| formula | symmetry | case | method | remark | result | measured |
|---|---|---|---|---|---|---|
| Zr$_{2}$S$_{3}$Se | - | freestanding sheet | r2SCAN | - | electron affinity 5.25 eV | - |
| L12 TiPd$_{3}$ | - | - | PBE | - | mean Fermi velocity 2.445 10⁵ m/s; Drude plasma energy (mean over directions) 2.559 eV; resistivity times mean free path, ρλ (mean over directions) 31.88 10⁻¹⁶ Ω m² | - |
| silver iodide-IV | - | +3% biaxial strain in the (001) plane | optB88-vdW | - | energy relative to the unstrained cell 2.821 meV/atom; mean in-plane stress, positive in tension 0.447 GPa | - |
| Fe$_{7}$Pt$_{4}$Ni$_{3}$ | Pm | - | PBEsol | - | mean distance from the Pt site to its 12 nearest neighbours 2.620 Å | - |
| ScInN$_{2}$ | P4/mmm | +1.5% uniaxial strain along [001], other dimensions held | PBE | - | lowest optical phonon at the zone centre (negative if imaginary) 142.2 cm⁻¹ | - |
| K$_{2}$NaCl$_{3}$ | P-3m1 | -2.4% biaxial strain in the (0001) plane | PBE | - | lattice constant a 4.225 Å; lattice constant c 10.93 Å; density 2.040 g/cm³; mean distance to the nearest neighbour 3.011 Å; shortest distance from K to its first shell of neighbours 3.118 Å; longest distance from K to its first shell of neighbours 3.121 Å | - |
| CsCl-type cobalt aluminide | - | - | PBE | - | elastic constant C44 142.8 GPa; Poisson's ratio (Hill average) 0.244; longitudinal speed of sound in a polycrystal 7.293 km/s; transverse speed of sound in a polycrystal 4.246 km/s; elastic Debye temperature 619.5 K | Debye temperature 630 K (calorimetric, adiabatic low-temperature calorimetry) |
| Pt$_{3}$PdSi$_{4}$ | Pm | +1.2% shear strain between [001] and [100] | WC | - | density of states within about 0.2 eV of the Fermi level 0.232 states/eV per atom | - |
| PbSi2N4 | P21/m | - | PET-OMat-S (machine-learned potential) | - | formation energy -0.29 eV/atom | - |
| LiGaSiO$_{4}$ | C2/m | at 4 GPa | PBEsol | - | calculated band gap 3.79 eV | - |
| CoNi$_{2}$GeAl$_{2}$ | P4mm | +1.2% uniaxial strain along [110] | PET-OMat-S (machine-learned potential) | - | energy relative to the unstrained cell 0.747 meV/atom; uniaxial stress, positive in tension 1.679 GPa | - |
| BaFe$_{2}$O$_{4}$ (barium monoferrite) | Cm | - | r2SCAN | - | net magnetic moment 0.00 μB/atom | - |
| Li$_{4}$Au$_{2}$GePb | R3m | - | PBEsol | - | volume 16.5 Å³/atom | - |
| B27-titanium monoboride | - | +3.38% shear strain between [001] and [010] | PBEsol | - | density of states within about 0.2 eV of the Fermi level 0.501 states/eV per atom; energy relative to the unstrained cell 7.629 meV/atom; shear stress 6.943 GPa | - |
| WMo | Cmme | -1.6% biaxial strain in the (001) plane | r2SCAN | doubtful | energy relative to the unstrained cell 12.85 meV/atom | - |
| cubic cadmium sulphide | F-43m | - | r2SCAN | - | formation energy -0.79 eV/atom | formation enthalpy -147.6 kJ/mol (powder, 298 K, oxide melt drop solution calorimetry) |
| Ni$_{2}$In$_{3}$ | P-3m1 | - | PBEsol | - | density of states within about 0.2 eV of the Fermi level 0.330 states/eV per atom | - |
| defect chalcopyrite CdAl$_{2}$Te$_{4}$ | - | - | PBE | - | static dielectric constant 10.7 | - |
| δ-Pd$_{2}$Al$_{3}$ | - | - | PBEsol | - | formation energy -0.79 eV/atom | - |
| Sc$_{3}$AlN | Pm-3m | - | PBE | - | formation energy -1.08 eV/atom | - |
| ZrSi$_{5}$N$_{8}$ | Pm | on the lattice of GeSi5N8 | PBEsol | - | mean distance to the nearest neighbour 1.721 Å; mean distance from the Zr site to its 4 nearest neighbours 1.947 Å | - |
| GeSi$_{3}$ | P-4m2 | -1.5% biaxial strain in the (100) plane | Tersoff (force field) | - | volume 20.2 Å³/atom | - |
| BC$_{2}$N | P222$_{1}$ | -1% uniaxial strain along [001] | PBEsol | - | static dielectric constant 6.7 | - |
| K$_{2}$PdCl$_{4}$ (potassium tetrachloropalladate) | P4/mmm | - | PBEsol | - | volume 28.5 Å³/atom | volume 28.77 Å³/atom (diffraction) |